Computed values

Task: estimate the RPBE result for the (1 0 1) face of W2Ni [I4/mmm] (8.9 Å film).
Answer: calculated energy gap 0.00 eV

Task: estimate the HSE06@PBE result for the (0 0 1) face of galena (lead monosulfide) [Fm-3m] (14.7 Å film).
Answer: calculated energy gap 1.13 eV
When bulk PbS (NaCl type, Fm-3m) is measured, the band gap is 0.42 eV.

Task: estimate the DFT (PBE) result for the (1 0 1) face of Ba3In2O6 [I4/mmm] (12.3 Å film).
Answer: calculated energy gap 1.08 eV
In experiments on bulk Ba3In2O6 (tetragonal, I4/mmm), the band gap is 2.8 eV (powder).

Task: estimate the DFT (PBEsol) result for the (1 0 0) face of Ga3SbS4 [I4/mmm] (10.8 Å film).
Answer: calculated energy gap 0.00 eV

Task: estimate the HSE06@PBE result for the (0001) surface of alpha-Ga2O3 [R-3c] (13.5 Å film).
Answer: calculated energy gap 4.53 eV
In the lab, bulk Ga2O3 (α, corundum, R-3c) shows a band gap of 5.1 eV.

Q: What does HSE06@PBE give for Sb2S3 [R-3m]?
A: The calculated energy gap is 0.54 eV.
Measurements on Sb2S3 (antimonite, Pnma) find a band gap of 1.7 eV.

Task: estimate the DFT (PBEsol) result for NaBiSe2 [R3m].
Answer: calculated energy gap 1.26 eV

Q: What does PBE+D3(BJ) give for the (0001) face of trilithium bismuthide [P63/mmc] (17.0 Å film)?
A: The calculated energy gap is 0.63 eV.
In experiments on bulk Li3Bi (Fm-3m), the band gap is 0.7 eV (thermal gap).